Computed values

Q: What does DFT-PBEsol give for a neutral As-site vacancy (V$_{As}$) (4-fold site) in Zn$_4$ZrP$_2$As$_2$ in #123 (calculated in a cell of 36 atoms)?
A: The mean density of states in a window of roughly ±0.4 eV centred on E$_F$ is 0.262 states/eV per atom.

When Li (Im-3m) is measured, the plasma energy is 6.4 eV (Drude fit to optical data).
Q: What does DFT-PBEsol give for Li in #225?
A: The mean density of states in a window of roughly ±0.4 eV centred on E$_F$ is 0.489 states/eV per atom, the intraband plasma frequency ω$_p$ (isotropic average) is 6.643 eV and the product of resistivity and electron mean free path, averaged over directions is 9.378 10⁻¹⁶ Ω m².

Task: estimate the PBE+D3(BJ) result for a Cl-on-Se substitution (Cl$_{Se}$) (next to 3 Ta) in TaSnS$_2$Se$_2$ in #156 (with 25% chlorine).
Answer: mean density of states in a window of roughly ±0.4 eV centred on E$_F$ 0.341 states/eV per atom

Q: What does DFT-r2SCAN give for Pt substituting for Ni in PdNiSi in P31m (1 in 9)?
A: The mean density of states in a window of roughly ±0.4 eV centred on E$_F$ is 0.238 states/eV per atom.

Q: What does DFT (LDA) give for neutral Sb on the Al site (Sb$_{Al}$) in AlSb in #63 (calculated in a cell of 32 atoms)?
A: The mean density of states in a window of roughly ±0.4 eV centred on E$_F$ is 0.388 states/eV per atom.

Q: What does WC give for MAX-phase Mo$_2$GaC ((0001) biaxial strain ε$_∥$ = +1.2%, ordered-cell indexing)?
A: The mean density of states in a window of roughly ±0.4 eV centred on E$_F$ is 0.583 states/eV per atom.

Task: estimate the DFT-PBE result for AuHO$_2$ in #31.
Answer: mean density of states in a window of roughly ±0.4 eV centred on E$_F$ 0.398 states/eV per atom

Task: estimate the DFT (LDA) result for P substituting for Sn (next to 4 Sn) in SiSn in P3m1 (1 in 12).
Answer: mean density of states in a window of roughly ±0.4 eV centred on E$_F$ 0.174 states/eV per atom